Computed values

Compound; Space group; Case; experimental value; Functional; Remark; Result
(110) zinc-blende indium monophosphide surface; -; 6.2 Å thick; electron affinity = 4.38 eV (single crystal, (110) face, photoelectric threshold minus gap); PW91; -; CBM depth below vacuum 4.62 eV
sphalerite (zinc monosulfide); -; (110) slab, 9.5 Å thick; -; LDA; doubtful: it includes the strain energy of another functional's geometry; surface energy γ 0.65 J/m²
Ga2S2Te; I41md, #109; -; -; PBEsol; -; "a-axis length 7.079 Å; c lattice constant 10.15 Å"
In6AlGaP2Sb6; Imm2; -; -; PET-MAD-S 1.6+D3(BJ) (machine-learned potential); -; volume 30.5 Å3/atom
RuGe; Pm-3m; -; -; rev-vdW-DF2; doubtful: it includes the strain energy of another functional's geometry; formation energy per atom -0.09 eV per atom
TiGeSi; C2/c, #15; -; -; PBEsol; -; DOS within ~0.2 eV of E_F 0.363 states/eV per atom
TiCoCu2; Pmmm, #47; -; -; PBE; -; "a-axis length 2.588 Å; b 3.926 Å; c lattice constant 4.906 Å; density 7.793 g/cm³; mean NN distance 2.406 Å; smallest interatomic separation 2.360 Å"
(001) W2MoSi6 surface; C2/m, #12; 8.9 Å thick; -; WC; -; vacuum work function 3.94 eV
B3 zinc monoxide; -; neutral Zn vacancy (V_Zn), 32-atom supercell, Zn-rich conditions; -; PBE; -; formation energy E_f 5.25 eV
Ni5Ag2; C2/m; -; -; PET-OMat-S (machine-learned potential); -; volume 12.7 Å3/atom
HfTiCo2Sb2; R3m; neutral Co-on-Hf antisite, 24-atom cell, from the pure elements; -; PBEsol; -; formation energy E_f 3.54 eV
zirconium orthogermanate; I-4m2, #119; -; -; PBE; -; "a-axis length 3.860 Å; c lattice constant 10.32 Å; density 4.919 g/cm³; mean NN distance 1.952 Å; smallest interatomic separation 1.909 Å"
HfNbC2; R-3m; (11-20) surface, 9.7 Å film; -; MACE-MPA-0 (machine-learned potential); -; surface energy γ 2.84 J/m²
In2Sc3N5; C2/m, #12; -; -; PET-MAD-S 1.6 (machine-learned potential); -; incompressibility 191 GPa
InGaP2; Pmn21, #31; -; -; PBEsol; -; volume 22.6 Å3/atom
sinoite (disilicon dinitride oxide); -; -; formation enthalpy = -1.917 eV/atom (sinoite, 298.15 K); SCAN; doubtful: it includes the strain energy of another functional's geometry; formation energy per atom -1.88 eV per atom
Fe3CoNi2; P4/mmm; Ru substituting for Fe (next to 4 Fe and 8 Ni), under +1% of biaxial strain in the (001) plane, 8.33% Ru; -; PBE; -; "a-axis length 2.542 Å; c lattice constant 10.66 Å; average distance from the impurity site to the 12 nearest atoms 2.553 Å; relative change in volume per atom 0.830 %"
(11-20) SrCaCu2Sb2 surface; P-3m1, #164; 6.8 Å thick; -; PBE; -; valence band maximum below the vacuum level 3.96 eV
InAl2P3; Cm; Cd substituting for In, 1 in 6; -; PBE; -; "calculated width of the largest electronic gap close to E_F 1.810 eV; calculated gap between the highest occupied and lowest unoccupied levels 0.000 eV"
ScGa2AlO6; R3, #146; neutral antisite Al on the Sc sublattice (Al_Sc), 40-atom host supercell, chemical potentials taken from the elemental phases; -; MACE-MPA-0 (machine-learned potential); -; formation energy E_f 1.36 eV
(11-20) B2NP surface; R3m, #160; 5.8 Å thick; -; LDA; -; calculated energy gap 1.04 eV
L21 NbRu2Al; -; Ti dopant on a Nb site (Ti_Nb), 1 out of 8; -; r²SCAN; -; "a-axis length 6.143 Å; average distance from the impurity site to the 8 nearest atoms 2.654 Å; relative change in volume per atom -0.598 %"
TaNb; Pm-3m; (110) surface, 7.0 Å film; -; RPBE; -; vacuum work function 4.74 eV
α-Ga2O3; R-3c; -; smallest direct gap = 5.3 eV (α (corundum)); PBE0@PBE; -; calculated lowest direct bandgap 5.325 eV
KRbCu2Cl3Br3; Cm, #8; -; -; PET-OMat-S (machine-learned potential); -; highest zone-center phonon frequency of the computed cell 276.4 cm^-1
yttrium oxide iodide; P4/nmm, #129; isolated sheet, N = 3 layers; -; PBE+D3(BJ); -; CBM depth below vacuum 2.79 eV
scandium sesquitelluride; -; isolated sheet; -; HSEsol; -; calculated energy gap 1.29 eV
inverse Heusler Fe2NiSi; -; -; saturation moment per atom = 1.025 μB (inverse Heusler, Hg2CuTi type, SQUID magnetometry); PBEsol; -; magnetic moment 1.12 μB per atom
InGaSe2; P63mc; sheet, 4 layers; -; LDA; doubtful; valence band maximum below the vacuum level 5.22 eV
Li2MgMn3O8; R-3m, #166; neutral antisite Mn on the Li sublattice (Mn_Li), 28-atom host supercell, chemical potentials taken from the elemental phases; -; PBE; -; formation energy E_f 1.46 eV
(100) matlockite-type SrFBr surface; P4/nmm, #129; 6.3 Å thick; -; PBE; -; calculated lowest direct bandgap 3.866 eV
wurtzite AlAs; P63mc; -; AlAs (phase not stated): band gap = 2.23 eV (indirect, Gamma-X); PBE; -; calculated energy gap 1.68 eV